First-principles data

crystal  space group  theory  remark  volume [Å³ per atom]  measured
B₅BaKO₉  P2₁/c  HSEsol  -  12  volume = 12.29 Å³/atom (296 K, diffraction)
CaC2-type BaO₂  -  PBE+D3  -  17  volume = 16.33 Å³/atom (diffraction)
C₂CaK₂O₆  R3̄m  RPBE  -  16  volume = 13.80 Å³/atom (diffraction)
zinc blende AsIn  F4̄3m  r2SCANh  -  28  volume = 27.79 Å³/atom (diffraction)
tetragonal KO₂  -  r²SCAN  -  17  volume = 18.16 Å³/atom (diffraction)
InLa₄S₉Sb  P4₁2₁2  r2SCAN+D4  -  25  volume = 24.90 Å³/atom (293 K, diffraction)
olivine Cd₂GeO₄  -  BLYP  -  15  volume = 13.54 Å³/atom (diffraction)
ErSi  Cmcm  vdW-DF3-opt2  -  21  volume = 20.52 Å³/atom (diffraction)
CrP₄  C2/c  LDA  -  14  -
orpiment (As₂S₃)  -  OFR2  -  24  volume = 23.14 Å³/atom (diffraction)
BLi₂Pd₃  P4₃32  r²SCAN  -  13  volume = 12.83 Å³/atom (diffraction)
orthorhombic CuTe  -  vdW-DF3-opt2  -  23  volume = 22.45 Å³/atom (diffraction)
ilmenite-type MgO₃Ti  -  MS2  -  10  volume = 10.25 Å³/atom (diffraction)
KO₃V  Pbcm  r2SCANh  -  16  volume = 15.87 Å³/atom (diffraction)
AgY  Pm3̄m  HSE06+D3  -  23  volume = 23.52 Å³/atom (diffraction)
K3YF6  P21/c  LDA  -  17  -
spinel CuRh2S4  Fd-3m  PBE0  -  17  volume = 16.76 Å³/atom (diffraction)
L21 GaNi₂Ti  -  vdW-DF2  -  14  volume = 12.71 Å³/atom (diffraction)
gamma′-Fe₄N  -  optB88-vdW  -  11  Fe4N (P-43m): volume = 10.89 Å³/atom (diffraction)
alpha-V2O5  Pmmn  r²SCAN  -  13  volume = 12.91 Å³/atom (diffraction)
MgTa2O6  P42/mnm  r2SCAN+rVV10  -  11  volume = 11.38 Å³/atom (diffraction)
antifluorite Na₂S  -  BEEF-vdW  -  24  volume = 23.39 Å³/atom (diffraction)
fluorite CdF₂  Fm3̄m  rev-vdW-DF2  -  13  volume = 13.03 Å³/atom (diffraction)
weissbergite (S₂SbTl)  P1̄  B3LYP  it relaxed far from the starting structure  34  volume = 26.66 Å³/atom (diffraction)